Simulation summary

La6 Ru2 Zn1 (C2/m) / DFT-PBEsol / compression modulus 41 GPa
Al4 Co1 Rh5(110) surface (P4/mmm), 8.3 Å thick film / PET-OMat-S (machine-learned potential) / surface energy σ 1.8 J/m2
Ag2 Cu3 (P4/nmm), Mg(Ag) defect (13-fold site), 1/16 substitution / BEEF-vdW / ΔE_sub -0.6 eV
Pd1 Ru1 Zr2 (P4/mmm), neutral Ru(Zr) defect, 32-atom supercell, referenced to the pure elements / PET-OMat-S (machine-learned potential) / formation enthalpy 1.0 eV
ZnMn2SnO6 (R3), Se substituting for O (3-fold site), 1 in 24 / HISS / computed largest eigenvalue gap in the neighborhood of the Fermi level 0.623 eV / computed energy gap between occupied and unoccupied states 0.541 eV / M_tot per cell 32 μ_B / largest on-site spin moment 3.706 μ_B
LiNbO3-type zinc metagermanate (R3c), Se(Ge) defect, 1/8 substitution / PBEsol+D3(BJ) (remark: doubtful: it includes the strain energy of another functional's geometry) / ΔE_sub 4.3 eV
CaPdNi2 (R-3m), neutral Pd vacancy (6-fold site), 36-atom cell / DFT-HSE06 / D(E) averaged from about 0.4 eV below to about 0.4 eV above EF 0.293 states/eV per atom / spin polarisation in the vicinity of the Fermi level -26.23 % / M_tot per cell 10.18 μ_B / largest on-site spin moment 0.776 μ_B
Al10 Cu1 Ir1 W4 (P4/mmm), neutral Cu(W) defect (site 2 of 3), 32-atom supercell / MS-PBEl / D(E) averaged from about 0.4 eV below to about 0.4 eV above EF 0.356 states/eV per atom
K1 Rb1 S4 Sb2 (C2) / DFT-HSE06 / computed largest eigenvalue gap in the neighborhood of the Fermi level 2.270 eV / computed energy gap between occupied and unoccupied states 2.270 eV
HfNb6Mo2 (C2/m) / DFT-r2SCAN / D(E) averaged from about 0.2 eV below to about 0.2 eV above EF 1.068 states/eV per atom
Co1 Sn1 Y1 (Pnma) / DFT-r2SCAN / D(E) averaged from about 0.4 eV below to about 0.4 eV above EF 0.663 states/eV per atom
Ca1 O5 V2 (Pmmn), Mn(V) defect, 1/8 substitution / DFT-PBEsol (remark: doubtful: the moment doesn't fit the electron count, so bands are partly filled on this k-mesh) / M_tot per cell 3.148 μ_B / largest on-site spin moment 2.926 μ_B
Ni2In2Bi (P3m1), (11-20) surface, 4.4 Å film / DFT-PBEsol / work function Φ 4.2 eV
Hf14 Si9 Sr1 (Cm), pair in the close arrangement / DFT-r2SCAN / D(E) averaged from about 0.4 eV below to about 0.4 eV above EF 0.486 states/eV per atom
K1 Nb3 O9 Rb2 (P3m1) / DFT-HSE06 / ΔHf -2.5 eV/atom
Gd1 Pt2 Si2 (P4/nmm) / BEEF-vdW / D(E) averaged from about 0.2 eV below to about 0.2 eV above EF 0.543 states/eV per atom / spin polarisation in the vicinity of the Fermi level -12.47 % / largest on-site spin moment 6.755 μ_B
MoCr8 (I4/mmm), (101) surface, 5.4 Å film / DFT-PBEsol / D(E) averaged from about 0.2 eV below to about 0.2 eV above EF 1.373 states/eV per atom
SrIn2SnO6 (R3), neutral In vacancy (site 2 of 2), 40-atom cell / DFT-r2SCAN / average outward relaxation of the first-neighbor shell around the defect 0.100 Å / greatest distance moved by any host atom 0.409 Å
pentaniobium trisilicide (Fmmm), Ga(Nb) defect (site 1 of 3), 1/20 substitution / SevenNet-0 (machine-learned potential) / ΔE_sub 1.6 eV
potassium manganese trichloride (P4/mbm) / DD-r²SCANH (remark: not the ground state) / largest on-site spin moment 4.636 μ_B [experiment: KMnCl3 (orthorhombic, Pnma): ordered moment = 3.78 μB (for Mn, 1.4 K)]
Al1 As3 Ga2 (C2) / PBEsol+D3 / computed band-gap energy 0.8 eV
Co1 Ni2 Pt3 (Cmmm) / DFT-PBEsol / volume 13 A^3/atom
Al4 Sc1 Y3(110) surface (P4/mmm), 12.4 Å thick film / DFT-r2SCAN / ⟨dNN⟩ 3.026 Å / separation of the film's two opposite outermost atomic planes 10.39 Å / separation of the closest pair of atoms 2.877 Å
As5 Ga4 In1(010) surface (Cm), 4.1 Å thick film / BEEF-vdW / computed smallest valence-to-conduction band gap at the same k-point 1.785 eV [experiment: Ga0.8In0.2As (alloy, F-43m): band gap = 1.13 eV (film, 300 K, direct, epitaxial single crystal on (100) GaAs, n = 1e17 to 1e18 cm-3, electroreflectance)]
anatase-type zirconium oxide(110) surface, 5.7 Å thick film / HSE06@PBE / computed smallest valence-to-conduction band gap at the same k-point 5.764 eV [experiment: bulk ZrO2 (monoclinic, P21/c): smallest direct gap = 5.3 eV (electron energy loss spectroscopy)]
reidite (zirconium orthosilicate), H(O) defect, 1/16 substitution / DFT (LDA) / M_tot per cell 0.998 μ_B / largest on-site spin moment 0.326 μ_B
Au3 Nb1 (P4/mmm), Ag(Au) defect (next to 8 Au and 4 Nb), 1/24 substitution / r²SCAN+SOC / D(E) averaged from about 0.4 eV below to about 0.4 eV above EF 0.530 states/eV per atom
Hf1 O8 Si2 Zr1 (I-4m2) / DFT-PBEsol / strong-absorption onset (α = 10 μm⁻¹) 5.221 eV / R(589 nm) 12.27 % / n(589 nm) 2.078 / imaginary refractive index (589 nm) 0.000 / n(193 nm) 2.639 / imaginary refractive index (193 nm) 0.717
Al1 As1 Ga2 P2 (Pmm2), neutral V(Al) defect (next to 2 As and 2 P), 24-atom supercell, referenced to the pure elements / rMS-RPBEl (remark: doubtful: it includes the strain energy of another functional's geometry) / formation enthalpy 4.3 eV
Cu1 Ni1 Pd1(110) surface (I4mm), 9.4 Å thick film / DFT-PBEsol / surface energy σ 2.1 J/m2
Li2O (Fm-3m), (110) surface, 4.9 Å film / vdW-DF3-opt1 / E_vac − E_VBM 5.0 eV
Ti4CrCN4 (R-3m) / DFT-r2SCAN / lattice parameter along the a axis 3.005 Å / c-axis length 36.38 Å